DFT results

| Crystal | Space group | System | Method | Remark | Result | observed |
|---|---|---|---|---|---|---|
| SrNi2In2 | - | (001) film, about 10 Å thick (on the ordered crystal's own axes), with Al for the outermost In | mBEEF | - | density of states within about 0.2 eV of the Fermi level 0.710 states/eV per atom | - |
| trigonal Cd5ZnSe2Te4 | No. 156 | As(Te) center (site 2 of 4), 1 in 16 | r2SCAN0 | doubtful: a missing or small moment may come from starting with too little spin, or none | calculated widest gap near the Fermi level 1.349 eV; net spin moment of the cell 0.000 μB; largest spin moment on one atom 0.000 μB | - |
| tetragonal HfPd14Al | No. 123 | V(Pd)^0 center (site 5 of 5), 32-atom cell, from the pure elements | r2SCAN+SOC | doubtful: it includes the strain energy of another functional's geometry | formation energy 1.46 eV | - |
| rhombohedral In3Ga2As4Sb | No. 160 | (11-20) surface plane, 8.5 Å film | DFT (LDA) | - | electron affinity 4.25 eV | - |
| tetragonal CaMnRuSi2 | No. 119 | - | DFT-r2SCAN | - | net magnetic moment 0.55 μB per atom | - |
| triclinic LiMnPO5 | No. 2 | V(O)^0 center (site 4 of 5), 32-atom cell | DD-RSH-CAM | - | calculated widest gap near the Fermi level 3.866 eV; calculated gap between filled and empty levels 3.866 eV; net spin moment of the cell 0.000 μB; largest spin moment on one atom 3.470 μB | - |
| famatinite (Cu3SbS4) | - | Bi(Sb) center, 1 in 4 | BEEF-vdW | - | density of states within about 0.4 eV of the Fermi level 0.471 states/eV per atom | - |
| IrNi3Si4 | R3 | - | N12 | - | density of states within about 0.4 eV of the Fermi level 0.300 states/eV per atom | - |
| Zn2SnSe4 | P-42m | neutral Zn vacancy, 28-atom cell | DFT-r2SCAN | - | net spin moment of the cell 2 μB; largest spin moment on one atom 0.318 μB | - |
| orthorhombic In3AsSSe2 | No. 31 | - | HISS | - | calculated smallest direct gap 1.407 eV; hole mass (harmonic mean over directions) 1.081 m_e | - |
| MoTe2 | P-6m2 | sheet, 4 layers | DFT (LDA) | - | electron affinity 4.02 eV | MoTe2 (P63/mmc): electron affinity = 4.14 eV (film, 5.6 nm, UPS valence edge combined with the Tauc gap) |
| orthorhombic Pb2Sn8SeSTe8 | No. 65 | - | rev-vdW-DF2 | - | energy of mixing from PbSn4SeTe4 and PbSn4STe4 in the I4/mmm structure 0.152 meV/atom | - |
| PtPd12Bi3 | P4/mmm | neutral Pd vacancy (site 1 of 5), 32-atom cell | DFT-r2SCAN | - | mean outward shift of the defect site's first shell of neighbours -0.068 Å; largest shift of a host atom 0.107 Å | - |
| AlBr4 | P-1 | - | r2SCAN+D3(BJ) | - | lattice constant a 6.748 Å; lattice constant b 7.132 Å; lattice constant c 7.388 Å | - |
| CaMoO4 | P4/nbm | - | DFT-r2SCAN | - | volume 12.9 Å³ per atom | CaMoO4 (I41/a): volume = 12.99 Å³/atom (298 K, diffraction) |
| rhombohedral double perovskite Ba2BiTaO6 | - | vanadium on the Bi site, 1 in 4 | r2SCAN+rVV10 | - | net spin moment of the cell 2 μB; largest spin moment on one atom 1.702 μB | - |
| HfVS2Se2 | Cm | sheet, 1 layer | optPBE-vdW | - | calculated band gap 0.00 eV | - |
| trigonal NbTi2C3 | No. 164 | (10-10) surface plane, 13.3 Å film | HSEsol | - | calculated band gap 0.00 eV | - |
| monoclinic GaAl5P3As3 | No. 6 | Ga(As)^0 center (site 3 of 3), 24-atom cell, from the pure elements | r2SCAN+D3(BJ) | doubtful: it includes the strain energy of another functional's geometry | formation energy 3.35 eV | - |
| RuRh3Al4 | Pmmm | neutral Ru vacancy, 32-atom cell, from the pure elements | r2SCAN+D3(BJ)-ATM | - | formation energy 2.29 eV | - |
| hexagonal Zr3Co2Ga4 | No. 174 | Ir(Co) center (next to 3 Ga and 6 Zr), 1 in 6 | DFT-r2SCAN | - | mean distance from the doped site to its 9 nearest neighbours 2.705 Å; change in volume per atom 1.485 % | - |
| monoclinic MgAg3ZnGa | No. 11 | (100) surface plane, 14.8 Å film | DFT-r2SCAN | - | surface energy 1.01 J/m² | - |
| FrPbF3 | R3c | Bi substituting for Pb, 1 in 6 | r2SCAN+rVV10 | - | net spin moment of the cell 1 μB; largest spin moment on one atom 0.494 μB | - |
| tetragonal Cs2PtF4Cl2 | No. 139 | (100) surface plane, 3.5 Å film | DFT-r2SCAN | - | ionization potential 6.75 eV | - |